{"compound": "Ba3SrNi2O6", "space_group": "Cc", "method": "PBE+U", "volume [Å³ per atom]": 17.1}
{"compound": "Sc4ZnMgO8", "space_group": "F-43m", "method": "PBEsol", "volume [Å³ per atom]": 11.8}
{"compound": "Ti2Zr2Si3Ge", "space_group": "Pm", "method": "PET-OMat-S (machine-learned potential)", "volume [Å³ per atom]": 16.8}
{"compound": "TlCu2S2", "space_group": "I4/mmm", "method": "PBEsol", "volume [Å³ per atom]": 18.2, "lab value": "volume = 19.09 Å³/atom (diffraction)"}
{"compound": "NiCoFe2B4", "space_group": "Pm", "method": "PBEsol", "volume [Å³ per atom]": 7.7}
{"compound": "RuBiO3", "space_group": "R3c", "method": "r²SCAN", "volume [Å³ per atom]": 12.1}
{"compound": "GeSi2", "space_group": "I-4m2", "system": "-0.5% biaxial strain in the (001) plane", "method": "LDA", "volume [Å³ per atom]": 20.5}
{"compound": "cubic strontium titanate", "method": "MS2", "volume [Å³ per atom]": 12.0, "lab value": "volume = 11.85 Å³/atom (diffraction)"}
{"compound": "Al4Cu11Ag", "space_group": "P-4m2", "system": "+1.5% biaxial strain in the (001) plane", "method": "EAM (force field)", "remark": "doubtful: it relaxed to a cell whose proportions differ from the given one's by over 8%", "volume [Å³ per atom]": 13.7}
{"compound": "alpha-tin", "method": "optB88-vdW", "volume [Å³ per atom]": 36.5, "lab value": "volume = 34.19 Å³/atom (diffraction)"}
{"compound": "titanium dioxide(B)", "system": "-3% biaxial strain in the (001) plane", "method": "GFN1-xTB (tight binding)", "volume [Å³ per atom]": 10.2, "lab value": "unstrained TiO2 (P42/mnm): volume = 10.38 Å³/atom (diffraction)"}
{"compound": "P-gold(I) bromide", "method": "rev-vdW-DF2", "volume [Å³ per atom]": 27.8, "lab value": "volume = 28.02 Å³/atom (diffraction)"}
{"compound": "InAl5As6", "space_group": "P31m", "method": "RPBE", "volume [Å³ per atom]": 25.0}
{"compound": "AlGa5N6", "space_group": "P31m", "system": "+0.75% biaxial strain in the (0001) plane", "method": "GFN1-xTB (tight binding)", "volume [Å³ per atom]": 13.0}
{"compound": "TiVO4", "space_group": "I-4m2", "system": "started as Imm2", "method": "MACE-MPA-0 (machine-learned potential)", "volume [Å³ per atom]": 11.6}
{"compound": "W2MoS3Se3", "space_group": "Cm", "system": "+1.6% biaxial strain in the (001) plane", "method": "GFN1-xTB (tight binding)", "volume [Å³ per atom]": 18.5}
{"compound": "hcp tantalum", "space_group": "P6_3/mmc", "method": "PBE", "volume [Å³ per atom]": 18.7, "lab value": "Ta (P-421m): volume = 18.41 Å³/atom (diffraction)"}
{"compound": "HfSiGe2", "space_group": "Pm", "method": "PET-OMat-S (machine-learned potential)", "remark": "doubtful", "volume [Å³ per atom]": 21.0}
{"compound": "SnPbSeTe", "space_group": "P4/mmm", "system": "+3% uniaxial strain along [001]", "method": "LDA", "volume [Å³ per atom]": 29.7}
{"compound": "rhombohedral iron(III) fluoride", "space_group": "R-3c", "method": "PBEsol", "remark": "not the ground state", "volume [Å³ per atom]": 12.8, "lab value": "volume = 12.98 Å³/atom (diffraction)"}
{"compound": "Fe17Sc2C3", "space_group": "R-3m", "system": "-1.2% uniaxial strain along [0001]", "method": "PBEsol", "volume [Å³ per atom]": 11.0}
{"compound": "Sn2TiO6", "space_group": "C2", "method": "rigid-ion Morse (force field)", "volume [Å³ per atom]": 12.6}
{"compound": "Cu2CsI3", "space_group": "Cmcm", "system": "+1.5% biaxial strain in the (010) plane", "method": "PET-OMat-S (machine-learned potential)", "volume [Å³ per atom]": 38.2, "lab value": "unstrained Cu2CsI3 (Cmcm): volume = 34.94 Å³/atom (diffraction)"}
{"compound": "CdO", "space_group": "Fm-3m", "system": "at 16 GPa", "method": "PBEsol", "volume [Å³ per atom]": 11.9, "lab value": "CdO (Fm-3m) at ambient pressure: volume = 12.94 Å³/atom (diffraction)"}
{"compound": "AlSc3N4", "space_group": "Cmmm", "method": "PBEsol", "volume [Å³ per atom]": 10.5}
{"compound": "WC-type niobium nitride", "system": "-0.75% biaxial strain in the (11-20) plane", "method": "PBE", "volume [Å³ per atom]": 10.8, "lab value": "unstrained NbN (P-6m2): volume = 10.44 Å³/atom (diffraction)"}
{"compound": "InAuO", "space_group": "Cmme", "method": "PBEsol", "volume [Å³ per atom]": 19.7}
{"compound": "La", "space_group": "Im-3m", "method": "PET-MAD-S 1.6 (machine-learned potential)", "volume [Å³ per atom]": 34.8, "lab value": "La (Fm-3m): volume = 37.13 Å³/atom (diffraction)"}
{"compound": "WTiO5", "space_group": "Amm2", "system": "+1.2% biaxial strain in the (001) plane", "method": "vdW-DF-C09", "volume [Å³ per atom]": 13.1}
{"compound": "AgAsSe2", "space_group": "R-3m", "system": "at 2 GPa", "method": "PBEsol", "volume [Å³ per atom]": 20.1, "lab value": "AgAsSe2 (R-3m) at ambient pressure: volume = 22.54 Å³/atom (diffraction)"}
{"compound": "wurtzite beryllium oxide", "system": "+0.8% uniaxial strain along [0001]", "method": "Tersoff (force field)", "volume [Å³ per atom]": 7.5, "lab value": "unstrained BeO (P63mc): volume = 6.90 Å³/atom (diffraction)"}
{"compound": "niobium", "method": "PBEsol", "volume [Å³ per atom]": 17.5, "lab value": "volume = 18.56 Å³/atom (diffraction)"}